When SnSe:Na ([Na] = 10^20.2 cm⁻³, growth temperature 700 °C, anion share 0.6) is calculated with VASP (PBEsol with hybrid band edges) (remark: in holes, at the solubility limit), the log10 of the maximum achievable doping in cm⁻³ is 20.29.
When Li<sub>5</sub>AgO<sub>3</sub> in C2/m (compare: mixture) is calculated with PBEsol, the PBEsol equilibrium volume is 9.70 Å3/atom and the E<sub>f</sub> (PBEsol) is -1.558 eV atom⁻¹.
We ran r2SCAN on AgTi2N in P6_3/mmc and found that its theoretical density is 6.68 g/cm³, its cohesive energy E<sub>c</sub> is 5.27 eV atom⁻¹ and its density of states at the Fermi level is 0.301 per eV per atom.
When GdSI in Pmmn is calculated with r²SCAN+D4, the theoretical minimum direct energy gap is 2.86 eV.
When magnesium-doped Ga<sub>2</sub>O<sub>3</sub> with a dopant concentration of 10^16.7 cm⁻³, annealed at 700 °C after growth at 1000 °C, an anion share of 1 and a hydrogen partial pressure of 10^−2 bar is calculated with HSE with 33% exact exchange (remark: hydrogen from H2 or its compound with the anion, whichever gives it the lower chemical potential), the acceptor level E<sub>A</sub> is 1.25 eV.
When ThPt<sub>3</sub>B in P4mm is calculated with r²SCAN+rVV10, the V/N is 16.5 Å3/atom.
When HgCd<sub>2</sub>Cl<sub>6</sub> in P-1 is calculated with r²SCAN+D4, the V/N is 25.7 Å3/atom.
We ran PBE on HO–Si(O)(O)–Si–NH2 dimers at −0.5% strain and found that its ΔE(strain + steric) is 0.53 eV per dimer and its IE is 4.21 eV.
We ran r2SCAN on Ti<sub>2</sub>Ni<sub>2</sub>In in P4/mbm and found that its theoretical density is 7.39 g/cm³, its energy relative to the most stable decomposition products is 5 meV atom⁻¹, its cohesive energy E<sub>c</sub> is 4.65 eV atom⁻¹ and its density of states at the Fermi level is 0.53 per eV per atom.
When CsLaRu<sub>4</sub>P<sub>4</sub> in P4/mmm is calculated with PBE, the theoretical density is 6.44 g/cm³, the energy relative to the most stable decomposition products is -12 meV atom⁻¹, the cohesive energy E<sub>c</sub> is 5.45 eV atom⁻¹ and the density of states at the Fermi level is 0.35 per eV per atom.
We ran HSE06 on Ba<sub>2</sub>YAlPo<sub>5</sub> in Cmc2<sub>1</sub> and found that its theoretical band gap is 1.14 eV.
We ran Slack's formula on r²SCAN's elastic constants on MgTiN<sub>2</sub> in R-3m and found that its κ<sub>L</sub> (Slack, 300 K) is 135.6 W m⁻¹ K⁻¹.
When ThNI in P4/nmm is calculated with rev-vdW-DF2, the V/N is 25.9 Å3/atom.
When CsCaAs in P6<sub>3</sub>/mmc is calculated with r²SCAN+rVV10, the theoretical density is 3.48 g/cm³, the energy relative to the most stable decomposition products is 250 meV atom⁻¹ and the cohesive energy E<sub>c</sub> is 2.85 eV atom⁻¹.
When Sr<sub>2</sub>O(O<sub>2</sub>) in C2/m is calculated with r²SCAN+rVV10, the magnetic moment is 0.00 Bohr magnetons per atom.
We ran r2SCAN on CdP<sub>2</sub>O<sub>6</sub> in C2/c and found that its enthalpy of formation is -2.17 eV atom⁻¹.
We ran PBE on SrLa<sub>2</sub>Ir<sub>3</sub>Sn<sub>3</sub> in Amm2 and found that its magnetic moment is 0.00 Bohr magnetons per atom.
When ThCr2Si2-type BaRh<sub>2</sub>As<sub>2</sub> is calculated with r2SCAN, the V/N is 21.4 Å3/atom.
When CrTiO<sub>5</sub> in P-1 is calculated with HSE06, the theoretical band gap is 3.47 eV.
We ran r²SCAN ΔSCF with a full core hole on HO–Si–Si(O)–SH dimers at −1.7% strain and found that its O 1s CLS is -0.07 eV and its shift in 2p binding energy of the Si atom on the right is 1.05 eV.
We ran r2SCAN on TbNa3Cl6 in P-31c (remark: 4f levels left out) and found that its theoretical minimum direct energy gap is 5.84 eV.
We ran r2SCAN on Co2Ga3 in P-3m1 (remark: the magnetic order is undecided) and found that its largest local moment is 0.71 μ_B, its magnetic polarization J is 0.23 T, its unsigned degree of spin polarisation at E<sub>F</sub> is 43 % and its lowest energy among non-FM spin configurations, referenced to FM is 1 meV per magnetic atom.
When Y<sub>3</sub>Pd<sub>4</sub> in R-3 is calculated with r2SCAN, the enthalpy of formation is -0.93 eV atom⁻¹. Experiment gives it a formation enthalpy of -649.6 kJ/mol (powder, direct synthesis calorimetry at 1473 K).
When VNi6Al in Fm-3m is calculated with r2SCAN, the V/N is 10.9 Å3/atom.
We ran our DFT code (LDA, rigid bands) on CH3|Si1Ge1|H at −2% strain with 9×10¹² electrons per cm² and found that its electric-field-induced band gap shift is -57 meV and its gate-stack CET is 1.66 nm.
We ran PBE on CsNbRh<sub>5</sub>As<sub>2</sub> in P4/mmm and found that its V/N is 20.0 Å3/atom.
We ran r²SCAN+rVV10 on ZnSe in P4/nmm and found that its enthalpy of formation is -0.64 eV atom⁻¹. When ZnSe (F-43m) is measured, the formation enthalpy is -163 kJ/mol.
When reidite (ZrSiO4) in I41/a is calculated with r2SCAN, the theoretical density is 5.15 g/cm³, the energy relative to the most stable decomposition products is 69 meV atom⁻¹ and the cohesive energy E<sub>c</sub> is 6.97 eV atom⁻¹. In the lab, it shows a density of 5.16 g/cm³ (reidite, scheelite type).
When Sr<sub>2</sub>CoFeO<sub>6</sub> in I4/mmm is calculated with r²SCAN+U, the V/N is 11.4 Å3/atom.
When TiCu2P2 in P-3m1 is calculated with r2SCAN, the enthalpy of formation is -0.61 eV atom⁻¹.
We ran r2SCAN on β-Na2ThF6 and found that its enthalpy of formation is -3.84 eV atom⁻¹.
When NaLi4Cl5 in R-3m is calculated with r2SCAN, the magnetic moment is 0.00 Bohr magnetons per atom.